{"formula": "Ga1 La2 Pd4 Sn1", "sg": "P-3m1", "xc": "DFT (r2SCAN)", "PDOS(E_F) of tin 5p orbitals per eV per atom of Sn": 0.86}
{"formula": "Fe1 Ge1 Mn1 Ru1", "sg": "F-43m", "xc": "DFT (r2SCAN)", "ħω_p [eV]": 3.23, "RMS Fermi velocity [×10⁵ m/s]": 2.93, "ρ_0 × λ [×10⁻¹⁶ Ω m²]": 15.1}
{"formula": "Au1 Ga2 Sn1 Sr1", "sg": "Imm2", "xc": "DFT (r2SCAN)", "tin 5s occupation number per atom": 1.4, "band center ε_5s − E_F of occupied Sn states [eV]": -7.43, "tin 5p occupation number per atom": 2.8, "band center ε_5p − E_F of occupied Sn states [eV]": -3.31}
{"formula": "C17H17NO2S", "sg": "P21", "xc": "hybrid DFT (HSE06)", "calculated smallest valence-to-conduction band separation at the same k-point [eV]": 4.27, "bandgap calculated with spin–orbit coupling (SOC) [eV]": 4.24}
{"formula": "β-bismuth triborate", "sg": "P21/c", "xc": "r2SCAN shifted to the HSE06 gap + SOC", "static refractive index n(0)": 1.91, "optical permittivity ε_opt": 3.63, "index of refraction at 589 nm": 1.95, "long-wavelength birefringence": 0.052, "birefringence at a wavelength of 589 nm": 0.060, "Abbe number": 31, "experimental value": "BiB3O6 (C2): refractive index = 1.8111 (at 589 nm, middle principal value); BiB3O6 (monoclinic, C2): electronic permittivity = 2.9 (single crystal, along b, 300 K, polarized IR reflectivity)"}
{"formula": "Co2 Fe13", "sg": "C2/m", "xc": "DFT (r2SCAN)", "average Bader volume per Fe atom [Å³]": 11.5, "average Bader volume per Co atom [Å³]": 12.0}
{"formula": "Cu2 La1 Sc1 Sn2", "sg": "P-3m1", "xc": "DFT (r2SCAN)", "zz component of the La electric-field-gradient tensor in its principal axis system [×10²¹ V/m²]": -3.72, "η of the EFG at La": 0.00, "magnitude of C_Q(La) [MHz]": 18.5, "La NQR frequency ν_NQR (highest line) [MHz]": 3.97, "zz component of the Sc electric-field-gradient tensor in its principal axis system [×10²¹ V/m²]": -0.11, "η of the EFG at Sc": 0.00}
{"formula": "Ag5 Ga1 Mg6", "sg": "Cmmm", "xc": "DFT (r2SCAN)", "unscreened Drude plasma energy [eV]": 6.87, "lowest principal unscreened plasma frequency [eV]": 6.48, "lowest volume plasmon energy E_p [eV]": 8.96, "localized surface plasmon resonance quality factor −ε_1/ε_2 at 633 nm": 1.3, "solar absorptance of an opaque sample [%]": 18, "visible transmittance T_vis at a film thickness of 10 nm [%]": 21}
{"formula": "Po1 Ti1", "sg": "P63/mmc", "xc": "DFT (r2SCAN)", "density of states at the Fermi energy [per eV per atom]": 0.69}
{"formula": "Ag2 Au1 Zn5", "sg": "I4/mmm", "xc": "DFT (r2SCAN)", "real permittivity ε′ at 633 nm": -16, "imaginary part of the dielectric constant at a wavelength of 633 nm": 17}
{"formula": "Ga1 Mg1 Pt4 Sc2", "sg": "R-3m", "xc": "DFT (r2SCAN)", "σ_abs/V for a small spherical nanoparticle in water at λ = 400–700 nm [μm²/μm³]": 31, "σ_abs/V for a small spherical nanoparticle in water at λ = 700–1350 nm [μm²/μm³]": 2.3}
{"formula": "LiMn(SO4)(OH)", "sg": "P21/c", "xc": "hybrid DFT (HSE06)", "calculated smallest valence-to-conduction band separation at the same k-point [eV]": 5.41}
{"formula": "Pd3 Sc1 Zr1", "sg": "C2/m", "xc": "DFT (r2SCAN)", "σ_abs/V for a small spherical nanoparticle in water at λ = 400–700 nm [μm²/μm³]": 13, "σ_abs/V for a small spherical nanoparticle in water at λ = 700–1350 nm [μm²/μm³]": 6.4}
{"formula": "C10H10N2O8", "sg": "P-1", "xc": "r2SCAN+rVV10 shifted to the HSE06 gap", "refractive index for 589 nm light polarised at an angle of 51° to the b-axis": 1.53, "refractive index for 589 nm light polarised at an angle of 46° to the b-axis": 1.94, "n at 589 nm along the indicatrix axis 28° from the crystallographic c axis": 2.06}
{"formula": "C3H7NO2", "sg": "P212121", "xc": "r2SCAN+rVV10", "electron DOS mass m_de [m_e]": 4.7, "effective density of states in the conduction band at 300 K [per cm³]": 2.5e+20, "ΔE to next CB [eV]": 0.00, "hole eff. mass [m_e]": 22, "valence-band density-of-states effective mass [m_e]": 25, "effective density of states for holes at T = 300 K [per cm³]": 3.1e+21}
{"formula": "B4 Ti3 W1", "sg": "Pm", "xc": "DFT (r2SCAN)", "imaginary part of the dielectric constant due to interband transitions at 3 eV": 16, "imaginary part of the dielectric constant due to interband transitions at 5 eV": 10}
{"formula": "indium metaphosphate (InP3O9)", "sg": "Cc", "xc": "GW (G0W0 from r2SCAN)", "calculated band gap [eV]": 8.28, "experimental value": "InP3O9 (phase not stated): band gap = 5.6 eV"}
{"formula": "Au3 Bi3 Sn1", "sg": "R-3", "xc": "r2SCAN+rVV10", "average Bader volume per Au atom [Å³]": 25.1, "average Bader volume per Sn atom [Å³]": 22.4, "average Bader volume per Bi atom [Å³]": 28.3}
{"formula": "Fe2 Nb1 Sb2 V1", "sg": "Pm", "xc": "DFT (r2SCAN)", "niobium 4d occupation number per atom": 4.3, "band center ε_4d − E_F of occupied Nb states [eV]": -2.58, "vanadium 3d occupation number per atom": 3.9, "band center ε_3d − E_F of occupied V states [eV]": -1.96, "iron 3d occupation number per atom": 7.1, "band center ε_3d − E_F of occupied Fe states [eV]": -1.82}
{"formula": "Fe4 Hf3 Ta1", "sg": "P4/mmm", "xc": "DFT (r2SCAN)", "DOS at E_F with SOC [per eV per atom]": 0.43, "E_coh (SOC) [eV/atom]": 5.63}
{"formula": "ZrNb3C4", "sg": "Cmmm", "xc": "DFT (r2SCAN)", "single-crystal elastic constant C11 [GPa]": 550, "single-crystal elastic constant C12 [GPa]": 125, "single-crystal elastic constant C13 [GPa]": 194, "single-crystal elastic constant C22 [GPa]": 635, "single-crystal elastic constant C23 [GPa]": 122, "single-crystal elastic constant C33 [GPa]": 552}
{"formula": "ScPdPtCu", "sg": "I-4m2", "xc": "DFT (r2SCAN)", "ħω_p [eV]": 4.98, "RMS Fermi velocity [×10⁵ m/s]": 7.19, "ρ_0 × λ [×10⁻¹⁶ Ω m²]": 14.6, "plasma frequency along the direction where it is lowest [eV]": 4.52, "largest principal plasma frequency [eV]": 5.80, "resistivity–mean free path product along the best axis [×10⁻¹⁶ Ω m²]": 10.7}
{"formula": "In1 Mg2 Zr1", "sg": "P4/mmm", "xc": "DFT (r2SCAN)", "distance between nearest magnesium atoms [Å]": 3.08, "closest Zr–In contact distance [Å]": 3.08}
{"formula": "cobalt orthogermanate (Co2GeO4)", "sg": "R-3m", "xc": "r2SCAN+U", "band-gap shift per unit pressure [meV/GPa]": 15.9, "calculated volume deformation potential of the band gap a_V [eV]": -3.11, "calculated direct-gap volume deformation potential a_V [eV]": -3.11, "d ln M/d ln V": 0.04, "inverse volume compressibility [GPa]": 196, "experimental value": "Co2GeO4 (Fd-3m): bulk modulus = 192 GPa"}
{"formula": "SrRuZn3", "sg": "C2/m", "xc": "DFT (r2SCAN)", "ħω_p [eV]": 1.73, "RMS Fermi velocity [×10⁵ m/s]": 3.15, "ρ_0 × λ [×10⁻¹⁶ Ω m²]": 55.3, "plasma frequency along the direction where it is lowest [eV]": 1.35, "largest principal plasma frequency [eV]": 1.97, "resistivity–mean free path product along the best axis [×10⁻¹⁶ Ω m²]": 44.6}
{"formula": "ordered Hf0.5Ti0.5FeRhAl", "sg": "P-4m2", "xc": "DFT (r2SCAN)", "magnitude of C_Q(Ti) [MHz]": 0.044, "Ti NQR frequency ν_NQR (highest line) [MHz]": 0.009, "zz component of the Fe electric-field-gradient tensor in its principal axis system [×10²¹ V/m²]": -0.29, "η of the EFG at Fe": 0.77, "zz component of the Rh electric-field-gradient tensor in its principal axis system [×10²¹ V/m²]": -0.35, "η of the EFG at Rh": 0.59}
{"formula": "NaTlS3", "sg": "Cm", "xc": "hybrid DFT (HSE06)", "calculated band gap [eV]": 1.93}
{"formula": "In1 Se5 Y6", "sg": "C2/m", "xc": "r2SCAN+rVV10", "imaginary part of the dielectric constant due to interband transitions at 0.5 eV": 26, "imaginary part of the dielectric constant due to interband transitions at 0.75 eV": 12, "imaginary part of the dielectric constant due to interband transitions at 1 eV": 7.4, "imaginary part of the dielectric constant due to interband transitions at 1.25 eV": 8.9, "imaginary part of the dielectric constant due to interband transitions at 1.5 eV": 11, "imaginary part of the dielectric constant due to interband transitions at 2 eV": 9.4}
{"formula": "Bi2 La1 O6", "sg": "P-31m", "xc": "DFT (r2SCAN)", "volume [A^3/atom]": 16.0}
{"formula": "Ga2 Mn1 Na2 O6", "sg": "C2/m", "xc": "r2SCAN+U", "m_h* (∥ b) [m_e]": 1.5, "hole eff. mass (6° from [101]) [m_e]": 3.6, "hole eff. mass (12° from [10−1]) [m_e]": 9.3}
{"formula": "barium monoferrite (BaFe2O4)", "sg": "Cmc21", "xc": "hybrid DFT (HSE06)", "calculated smallest valence-to-conduction band separation at the same k-point [eV]": 4.65}
{"formula": "Ag1 Hf3 K3 S8", "sg": "R-3m", "xc": "r2SCAN + SOC", "valence-band spin-splitting energy [meV]": 0.00, "k-linear spin-splitting coefficient of the valence band [eV Å]": 0.00, "CB split-off energy [eV]": 0.062, "energy separation of the spin-split conduction bands [meV]": 0.00, "conduction-band spin-splitting constant α [eV Å]": 0.00}